First-principles data

Bi2RuFeO6 (R3), biaxially strained by -2% in the (0001) plane | DFT-PBEsol | lattice parameter a: 5.506 Å | c: 13.81 Å | mass density: 9.216 g cm⁻³ | ⟨d_NN⟩: 2.054 Å | shortest Fe–neighbor distance in the first coordination shell: 1.954 Å | longest Fe–neighbour distance in the first coordination sphere: 2.103 Å
Sr2TiPbO6 (I4/m) | DFT-PBEsol (remark: doubtful) | hole eff. mass (directional harmonic avg.): 2.322 m_e
ordered PbS0.5Se0.5, isolated sheet | DFT-PBE | calculated smallest direct gap: 1.349 eV
calcium carbonate (Pnma), biaxially strained by -1.6% in the (001) plane | PET-OMat-S (machine-learned potential) | elastic strain energy: 1.790 meV atom⁻¹ | mean in-plane stress σ_∥ (positive = tensile): -1.371 GPa
vanadium dioxide(R) | DFT-PBE | average DOS within approximately ±0.2 eV of the Fermi level: 0.511 states/eV per atom | degree of spin polarisation around E_F: 96.62 % | highest spin moment of any atom: 1.051 μB
Co3Cu4Ga (P3m1) | SevenNet-0 (machine-learned potential) | formation energy: 0.08 eV atom⁻¹
WCo2Cu (P3m1) | MACE-MPA-0 (machine-learned potential) | formation energy: 0.26 eV atom⁻¹
ordered Sn0.5Ge0.5O (Cmc21) | rev-vdW-DF2 | electron effective mass: 0.45 m_e
potassium tantalate (Cmcm) | r2SCAN+rVV10 (remark: doubtful: it includes the strain energy of another functional's geometry) | ΔE relative to Pnma: 17.25 meV atom⁻¹
L10 VIr (P4/mmm), +1.5% biaxial strain in the (001) plane | DFT-PBEsol (remark: doubtful) | elastic strain energy: 7.701 meV atom⁻¹
alpha-ThSi2-type strontium disilicide, biaxially strained by -3% in the (110) plane | RPBE | calculated electronic band gap: 0.00 eV; vs measured: unstrained SrSi2 (P4332): band gap = 0.04 eV (polycrystal, electrical transport)
ordered TiGe0.5Si1.5 (C2) | DFT-PBE | lattice parameter a: 4.872 Å | length of lattice vector b: 8.375 Å | c: 4.957 Å | mass density: 4.759 g cm⁻³ | ⟨d_NN⟩: 2.570 Å | ∠(a, c) of the conventional cell: 119.4 degrees
FeInO3 (R32) | DFT-PBEsol | mass density: 6.442 g cm⁻³ | ⟨d_NN⟩: 2.023 Å | lattice parameter a: 5.274 Å | c: 14.04 Å | average In-site bond length (6 nearest neighbors): 2.188 Å
AuAg3In2 (P-6m2), biaxially strained by +2.4% in the (0001) plane | DFT (LDA) | average DOS within approximately ±0.2 eV of the Fermi level: 0.226 states/eV per atom
GeWO5 (I4mm) | DFT-r2SCAN | volume: 16.0 Å^3/atom
Fe3Co2Pt (P4/mmm), biaxially strained by -2.25% in the (001) plane | DFT-PBEsol | total magnetic moment per atom: 1.89 μ_B/atom
InSbTe3 (Immm), 2 GPa | DFT-PBE | lattice parameter a: 4.352 Å | length of lattice vector b: 6.197 Å | c: 22.70 Å | mass density: 6.721 g cm⁻³ | ⟨d_NN⟩: 3.051 Å | shortest Te–neighbor distance in the first coordination shell: 2.996 Å
yttrium orthoaluminate (Imma), 2 GPa | DFT-PBE | volume: 10.3 Å^3/atom; vs measured: YAlO3 (P63/mmc) at ambient pressure: volume = 12.34 Å³/atom (diffraction)
PbSiGe2 (P3m1) | DFT-PBEsol | volume: 26.0 Å^3/atom
gallium phosphide | GFN1-xTB (tight binding) | modulus of rigidity (Hill average): 39.15 GPa | VRH Young's modulus: 98.70 GPa | elastic tensor component C11: 105.3 GPa | elastic tensor component C12: 50.38 GPa | elastic tensor component C44: 49.65 GPa | Poisson's ratio (Voigt–Reuss–Hill average): 0.261; vs measured: shear modulus = 56.5 GPa, Young's modulus = 142 GPa, C11 = 141.4 GPa (single crystal, 300 K), C12 = 62.53 GPa (zincblende, single crystal, 300 K, n-type, 1-8e16 cm-3), C44 = 71.6 GPa (293 K), Poisson's ratio = 0.244 (isotropic average of measured elastic constants)
GeSe, sheet, +0.8% uniaxial strain along a shortest lattice vector | DFT-PBEsol | lateral strain ε_lat (in-plane): -0.556 %
CsCl-type cobalt monosilicide (Pm-3m) | DFT-PBE | volume: 10.8 Å^3/atom
ordered Si0.5Ge0.5 (R3m), (0001) plane strained biaxially by +2.4%, remaining dimensions unchanged | Tersoff (force field) | lowest Γ-point phonon frequency excluding acoustic modes (imaginary reported as negative): 168.8 1/cm
SrMg4Al (P-6m2) | SevenNet-l3i5 (machine-learned potential) | volume: 26.8 Å^3/atom
InSc3O6 (Pm) | DFT-PBE (remark: doubtful) | hole eff. mass (directional harmonic avg.): 1.276 m_e
aluminum arsenate (I-4), biaxially strained by -0.8% in the (001) plane | MACE-MPA-0+D3(BJ) (machine-learned potential) | volume: 16.5 Å^3/atom; vs measured: unstrained AlAsO4 (P3121): volume = 13.68 Å³/atom (diffraction)
lonsdaleite (C) (P63/mmc) | PET-OMAD-S (machine-learned potential) (remark: without LO-TO splitting) | highest Γ-point phonon frequency: 1281 1/cm; vs measured: C (diamond, Fd-3m): highest zone-centre phonon = 1332 cm⁻¹ (single crystal, T2g, Raman)
PbSi3C2Ge2 (Cmm2) | PET-MAD-S 1.6 (machine-learned potential) | formation energy: 0.46 eV atom⁻¹
Co2ZrSi2 (I4/mmm), biaxially strained by -3% in the (110) plane | SevenNet-l3i5 (machine-learned potential) | volume: 13.2 Å^3/atom
ordered In0.5Ga0.5S (P4/mmm) | MACE-MPA-0 (machine-learned potential) | elastic tensor component C44: 20.47 GPa | Poisson's ratio (Voigt–Reuss–Hill average): 0.292 | polycrystalline longitudinal elastic wave velocity v_l: 4.121 km/s | polycrystalline transverse sound velocity: 2.234 km/s | Debye temperature (elastic): 268.8 K
cuprous oxide (Pn-3m) | DFT (LDA) (remark: doubtful) | polycrystalline transverse sound velocity: 0.837 km/s | Debye temperature (elastic): 123.9 K; vs measured: Debye temperature = 188 K
ordered Mg0.5Zn0.5Se (P63mc), 8 GPa | DFT (LDA) | lattice parameter a: 3.896 Å | c: 12.86 Å | mass density: 4.863 g cm⁻³ | ⟨d_NN⟩: 2.369 Å | shortest Mg–neighbor distance in the first coordination shell: 2.420 Å | longest Mg–neighbour distance in the first coordination sphere: 2.453 Å